Simulation summary

Calculations on hexagonal LaPdGe (#194) with DFT-PBE yield a mean atomic volume of 23.3 Å^3/atom.
With DFT-r2SCAN, we obtain for Mg5BeSb2N2 (P4/mmm) a mean atomic volume of 15.6 Å^3/atom.
With DFT-PBE, we obtain for K2S2O6 (P-3m1) a mean atomic volume of 17.2 Å^3/atom. Measurements on K2S2O6 (P321) find a volume of 17.40 Å³/atom (diffraction).
With DFT-r2SCAN, we obtain for hexagonal YbCuSb (#194) a mean atomic volume of 22.3 Å^3/atom.
Calculations on monoclinic GaBS3 (#9) with r2SCANh yield a mean atomic volume of 17.5 Å^3/atom.
With r2SCAN+U, we obtain for cubic Sr2TiReO6 (#225) a mean atomic volume of 12.3 Å^3/atom.
With DFT-r2SCAN, we obtain for orthorhombic Na2NbAsO6 (#74) a mean atomic volume of 12.5 Å^3/atom.
With DFT-r2SCAN, we obtain for cubic Yb3SbN (#221) a mean atomic volume of 21.6 Å^3/atom.